{"formula": "In₂CrAsTe₃", "sg": "R3m, rhombohedral", "xc": "r2SCAN", "remark": "the magnetic order is undecided", "largest atomic moment [μB]": 3.32, "magnetisation [T]": 0.00, "lead of parallel spins over the best other order [meV per magnetic atom]": 0.0}
{"formula": "As₂O₃", "sg": "P1̄, triclinic", "xc": "r2SCAN+D4", "magnetic moment [μB/atom]": 0.00}
{"formula": "K₂Be₂GeSe", "sg": "Imm2, orthorhombic", "xc": "r2SCAN+rVV10", "volume [Å³/atom]": 23.1}
{"formula": "AlOCl", "sg": "Pca2₁, orthorhombic", "xc": "r2SCAN", "magnetic moment [μB/atom]": 0.00}
{"formula": "Li₂SO₄·H₂O", "sg": "P2₁, monoclinic", "xc": "r2SCAN+rVV10", "magnetic moment [μB/atom]": 0.00}
{"formula": "MoOsB₄", "sg": "P6̄m2, hexagonal", "xc": "PBE", "density [g/cm³]": 9.82, "energy above competing phases [meV/atom]": 24, "cohesive energy [eV/atom]": 6.92, "states at Fermi level [per eV per atom]": 0.30}
{"formula": "Cs4PtCN2", "sg": "C2/m", "xc": "r2SCAN", "magnetic moment [μB/atom]": 0.00}
{"formula": "Ra₂BiO₃I", "sg": "P2₁, monoclinic", "xc": "HSE06", "calculated least direct gap [eV]": 4.73}
{"formula": "BiMnO₃", "sg": "P2₁/c, monoclinic", "xc": "r2SCAN+U", "formation energy [eV/atom]": -1.68}
{"formula": "Ta₃I₇", "sg": "C2/m, monoclinic", "xc": "r2SCAN+rVV10", "formation energy [eV/atom]": -0.52}
{"formula": "Pt2ZnGa3", "sg": "P-4m2", "xc": "r2SCAN", "formation energy [eV/atom]": -0.58}
{"formula": "POBr₃", "sg": "Pnma, orthorhombic", "experiment": "volume = 29.13 Å³/atom (diffraction)", "xc": "HSE06+D3", "volume [Å³/atom]": 28.6}